Computed values

formula & space group & case & theory & remark & result & expt. \\
\hline
α-bismuth iron oxide & - & $\mathrm{In_{Fe}}$ defect, substituted fraction x = 1/8 & DFT-HSE06 & - & theoretical width of the largest electronic gap close to E$_{F}$ 3.498 eV; theoretical E$_{LUMO}$ − E$_{HOMO}$ 3.498 eV; net μ$_{spin}$ per cell 5 Bohr magnetons; largest single-site spin moment (m$_{max}$) 4.077 Bohr magnetons & - \\
BaAs$_{2}$Te$_{2}$Se$_{6}$ & P$\bar{1}$ & neutral $\mathrm{V_{Se}}$ defect (next to 2 As), 33-atom supercell & mBEEF & - & theoretical width of the largest electronic gap close to E$_{F}$ 0.408 eV; theoretical E$_{LUMO}$ − E$_{HOMO}$ 0.408 eV & - \\
SrPt4P6 & C2/c & Y substituting for Sr, 1 in 4 & DFT-HSE06 & - & theoretical width of the largest electronic gap close to E$_{F}$ 0.599 eV; theoretical E$_{LUMO}$ − E$_{HOMO}$ 0.000 eV & - \\
GeSi2 & P2/m & Sn substituting for Si (next to 2 Ge and 2 Si), 1 in 16 & DFT-HSE06 & - & theoretical width of the largest electronic gap close to E$_{F}$ 0.976 eV; theoretical E$_{LUMO}$ − E$_{HOMO}$ 0.976 eV & - \\
AlSCl & P2$_{1}$/m & $\mathrm{Hg_{Al}}$ defect, substituted fraction x = 1/8 & HSE06+D3(BJ) & - & theoretical width of the largest electronic gap close to E$_{F}$ 3.054 eV; theoretical E$_{LUMO}$ − E$_{HOMO}$ 0.941 eV; net μ$_{spin}$ per cell 1 Bohr magnetons; largest single-site spin moment (m$_{max}$) 0.538 Bohr magnetons & - \\
Na$_{4}$Zr$_{2}$Ge$_{4}$SO$_{13}$ & P1 & - & vdW-DF2 & - & theoretical width of the largest electronic gap close to E$_{F}$ 3.310 eV; theoretical E$_{LUMO}$ − E$_{HOMO}$ 3.310 eV & - \\
In$_{4}$GaP$_{2}$Sb$_{3}$ & P1 & - & DFT-HSE06 & - & theoretical width of the largest electronic gap close to E$_{F}$ 0.276 eV; theoretical E$_{LUMO}$ − E$_{HOMO}$ 0.276 eV & - \\
Zn$_{8}$S$_{5}$SeTe$_{2}$ & P3m1 & neutral $\mathrm{V_{S}}$ defect (site 5 of 5), 64-atom supercell & DSH & - & theoretical width of the largest electronic gap close to E$_{F}$ 1.147 eV; theoretical E$_{LUMO}$ − E$_{HOMO}$ 1.147 eV & - \\
gallium aluminum arsenide (Ga$_{4}$Al$_{3}$As$_{7}$) & P1 & neutral $\mathrm{As_{Ga}}$ defect (site 2 of 2), 42-atom supercell & TPSSh & - & theoretical width of the largest electronic gap close to E$_{F}$ 1.140 eV; theoretical E$_{LUMO}$ − E$_{HOMO}$ 1.140 eV & - \\
AsOF & P2$_{1}$/c & $\mathrm{Mg_{As}}$ defect, substituted fraction x = 1/8 & HSE06+D3 & - & theoretical width of the largest electronic gap close to E$_{F}$ 2.734 eV; theoretical E$_{LUMO}$ − E$_{HOMO}$ 2.174 eV; net μ$_{spin}$ per cell 1 Bohr magnetons; largest single-site spin moment (m$_{max}$) 0.277 Bohr magnetons & - \\
Ge$_{3}$STe$_{2}$ & P1 & $\mathrm{P_{S}}$ defect (site 2 of 2), substituted fraction x = 1/8 & DFT-HSE06 & - & theoretical width of the largest electronic gap close to E$_{F}$ 0.514 eV; theoretical E$_{LUMO}$ − E$_{HOMO}$ 0.000 eV & - \\
chalcopyrite CuInS2 & I-42d & As substituting for Cu, 1 in 8 & HISS & - & theoretical width of the largest electronic gap close to E$_{F}$ 1.538 eV; theoretical E$_{LUMO}$ − E$_{HOMO}$ 1.538 eV & undoped CuInS2 (I-42d): band gap = 1.55 eV (bulk) \\
In8As7Sb & R3 & neutral As-on-In antisite (site 2 of 4), 32-atom cell & HISS & - & theoretical width of the largest electronic gap close to E$_{F}$ 0.705 eV; theoretical E$_{LUMO}$ − E$_{HOMO}$ 0.705 eV & - \\
intermetallic KMg$_{4}$Bi$_{3}$ & P4/mmm & neutral $\mathrm{Mg_{i}}$ defect, 32-atom supercell & DFT-HSE06 & - & theoretical width of the largest electronic gap close to E$_{F}$ 0.314 eV; theoretical E$_{LUMO}$ − E$_{HOMO}$ 0.000 eV & - \\
scheelite-type calcium molybdenum oxide & I4$_{1}$/a & $\mathrm{Ni_{Mo}}$ defect, substituted fraction x = 1/4 & DFT-HSE06 & doubtful & theoretical width of the largest electronic gap close to E$_{F}$ 1.606 eV & undoped CaMoO4 (I41/a): band gap = 4.76 eV (single crystal, optical absorption edge) \\
magnesium zinc oxide (Mg$_{2}$ZnO$_{3}$) & P4/mmm & - & SCAN & - & theoretical width of the largest electronic gap close to E$_{F}$ 2.874 eV; theoretical E$_{LUMO}$ − E$_{HOMO}$ 2.874 eV & - \\
ordered Sc$_{0.875}$Al$_{0.125}$N & P2/m & neutral $\mathrm{V_{Sc}}$ defect (site 3 of 5), 32-atom supercell & DFT-HSE06 & - & theoretical width of the largest electronic gap close to E$_{F}$ 0.623 eV; theoretical E$_{LUMO}$ − E$_{HOMO}$ 0.000 eV; largest single-site spin moment (m$_{max}$) 0.460 Bohr magnetons & - \\
Na2UTe2O10 & C2/m & V_O^{×} (site 4 of 5), 30-atom host supercell & HSEsol & - & theoretical width of the largest electronic gap close to E$_{F}$ 2.986 eV; theoretical E$_{LUMO}$ − E$_{HOMO}$ 2.986 eV & - \\
MgCd2SSe2 & Immm & neutral Mg vacancy, 30-atom cell & DFT-PBEsol & - & theoretical width of the largest electronic gap close to E$_{F}$ 0.512 eV; theoretical E$_{LUMO}$ − E$_{HOMO}$ 0.000 eV & - \\
cadmoselite (cadmium(II) selenide) & - & $\mathrm{Be_{Cd}}$ defect, 5.56% Be doping & HSE12s & - & theoretical width of the largest electronic gap close to E$_{F}$ 1.784 eV; theoretical E$_{LUMO}$ − E$_{HOMO}$ 1.784 eV & undoped CdSe (hexagonal, P63mc): band gap = 1.7 eV \\
aluminum zirconium titanium oxide (Al$_{4}$ZrTiO$_{10}$) & Amm2 & neutral $\mathrm{V_{O}}$ defect (next to 2 Al and 2 Ti), 48-atom supercell & r2SCAN+D3(BJ) & - & theoretical width of the largest electronic gap close to E$_{F}$ 2.507 eV; theoretical E$_{LUMO}$ − E$_{HOMO}$ 1.468 eV & - \\
MgZn$_{2}$SSe$_{2}$ & I$\bar{4}$m2 & $\mathrm{Te_{Se}}$ defect, substituted fraction x = 1/10 & PBE0 & - & theoretical width of the largest electronic gap close to E$_{F}$ 3.500 eV; theoretical E$_{LUMO}$ − E$_{HOMO}$ 3.500 eV & - \\
ordered In$_{0.25}$Al$_{0.75}$N & P2$_{1}$ & $\mathrm{P_{N}}$ defect (site 1 of 4), substituted fraction x = 1/16 & evGW0@r2SCAN & - & theoretical width of the largest electronic gap close to E$_{F}$ 3.807 eV; theoretical E$_{LUMO}$ − E$_{HOMO}$ 3.807 eV & - \\
cesium mercury iodide (Cs$_{2}$Hg$_{3}$I$_{8}$) & P1 & $\mathrm{Se_{I}}$ defect (site 4 of 5), substituted fraction x = 1/16 & DFT-HSE06 & - & theoretical width of the largest electronic gap close to E$_{F}$ 1.384 eV; theoretical E$_{LUMO}$ − E$_{HOMO}$ 0.989 eV; net μ$_{spin}$ per cell 1 Bohr magnetons; largest single-site spin moment (m$_{max}$) 0.420 Bohr magnetons & - \\
antifluorite dirubidium oxide & - & - & DFT-HSE06 & - & theoretical width of the largest electronic gap close to E$_{F}$ 2.683 eV; theoretical E$_{LUMO}$ − E$_{HOMO}$ 2.683 eV & - \\
Ba3Sr5Ti8O24 & P4/mmm & neutral Ti-on-Sr antisite (site 2 of 4), 40-atom cell & rSCAN & doubtful: the cell's symmetry or starting geometry may have kept it from a lower structure & theoretical width of the largest electronic gap close to E$_{F}$ 1.864 eV; theoretical E$_{LUMO}$ − E$_{HOMO}$ 0.080 eV & - \\
cadmium mercury zinc telluride (Cd$_{3}$HgZn$_{2}$Te$_{6}$) & P3m1 & - & DFT-HSE06 & - & theoretical width of the largest electronic gap close to E$_{F}$ 1.096 eV; theoretical E$_{LUMO}$ − E$_{HOMO}$ 1.096 eV & - \\
barium yttrium copper sulfide (BaYCuS$_{3}$) & Cmcm & $\mathrm{Zn_{Cu}}$ defect, substituted fraction x = 1/6 & r2SCAN+rVV10 & - & theoretical width of the largest electronic gap close to E$_{F}$ 1.427 eV; theoretical E$_{LUMO}$ − E$_{HOMO}$ 0.000 eV & - \\
ordered GeSe$_{0.5}$Te$_{0.5}$ & - & $\mathrm{Li_{Ge}}$ defect (3-fold site) in a sheet, 25% Li doping & DFT-PBEsol & - & theoretical width of the largest electronic gap close to E$_{F}$ 0.232 eV; theoretical E$_{LUMO}$ − E$_{HOMO}$ 0.000 eV & - \\
triclinic bismuth orthotantalate & - & $\mathrm{Mg_{Bi}}$ defect (site 1 of 2), substituted fraction x = 1/4 & DD-RSH-CAM & doubtful: a hybrid seldom loses a moment, so this one has probably kept a false state from its start & theoretical width of the largest electronic gap close to E$_{F}$ 3.548 eV; theoretical E$_{LUMO}$ − E$_{HOMO}$ 0.000 eV; net μ$_{spin}$ per cell 0.000 Bohr magnetons; largest single-site spin moment (m$_{max}$) 0.000 Bohr magnetons & undoped BiTaO4 (P-1): band gap = 3.06 eV (powder, UV-vis diffuse reflectance) \\
BaZnO$_{2}$ (barium zinc oxide) & Pnma & $\mathrm{N_{O}}$ defect (3-fold site), substituted fraction x = 1/16 & DSH & doubtful & theoretical width of the largest electronic gap close to E$_{F}$ 3.462 eV & - \\
Sn$_{2}$GeSiO$_{8}$ & Imm2 & neutral $\mathrm{F_{i}}$ defect, 36-atom supercell & DFT-PBEsol & - & theoretical width of the largest electronic gap close to E$_{F}$ 1.205 eV; theoretical E$_{LUMO}$ − E$_{HOMO}$ 1.205 eV & - \\